Computed values

- MgCdSSe (Pmm2): r²SCAN volume 25.7 Å³/atom
- KRbLiVTe4 (I-4, #82): HSE volume 38.1 Å³/atom
- Ta8MnMo (P-1), at 10 GPa: MACE-MPA-0 (machine-learned potential) volume 16.5 Å³/atom
- In3As2 (R-3m): GFN1-xTB (tight binding) volume 20.9 Å³/atom
- Cd2Sn3O8 (C2/m), at 3 GPa: GGA-PBEsol volume 13.3 Å³/atom
- As2SSe2 (C2/m, #12): LDA volume 21.3 Å³/atom
- CdHg2Zn2Se5 (R3m, #160), biaxial ε_∥ = +3.6%, (0001) plane: r²SCAN volume 27.7 Å³/atom
- HfZrSnS6 (Cm, #8): rVV10 volume 23.4 Å³/atom
- HfGaGe (Imma): r²SCAN volume 17.6 Å³/atom
- rutile SnO2 (P42/mnm), -3% biaxial strain in the (110) plane: r²SCAN volume 11.6 Å³/atom; vs measured: unstrained SnO2 (P42/mnm): volume = 11.92 Å³/atom (diffraction)
- Cu2GeSe2Te (Imm2, #44): GGA-PBEsol volume 22.7 Å³/atom
- Mg5CdZn4Sn2 (I4/mmm): HSE volume 20.1 Å³/atom
- Mn4Fe2GeSi (P-4m2, #115), under 8 GPa: PET-OMat-S (machine-learned potential) volume 10.9 Å³/atom
- FePt4 (I4/m, #87): MACE-MPA-0 (machine-learned potential) volume 15.1 Å³/atom
- L10 NiFe (P4/mmm, #123): EAM (force field) volume 11.3 Å³/atom; vs measured: volume = 11.49 Å³/atom (diffraction)
- BAl3N3P (Amm2, #38): GGA-PBEsol volume 11.1 Å³/atom
- BiMoN3 (Cmcm, #63): r²SCAN+SOC volume 14.7 Å³/atom
- KCuCl2 (I-42d, #122), biaxial ε_∥ = -0.75%, (001) plane: GGA-PBEsol volume 23.3 Å³/atom
- Li4CdN2 (R-3m): SevenNet-0 (machine-learned potential) volume 11.5 Å³/atom
- Hf4GaPbAs6 (I-42m): rev-vdW-DF2 volume 20.1 Å³/atom
- K2CuAs (Cmcm, #63): optB88-vdW volume 27.8 Å³/atom
- Ba2Y2AsP (Imma, #74): HSE volume 36.6 Å³/atom
- TiCr3Al2 (P4/mmm, #123): GGA-PBEsol volume 13.7 Å³/atom
- copper iodide (Cmme, #67): r²SCAN+D3(BJ) volume 30.0 Å³/atom; vs measured: CuI (F-43m): volume = 27.74 Å³/atom (diffraction)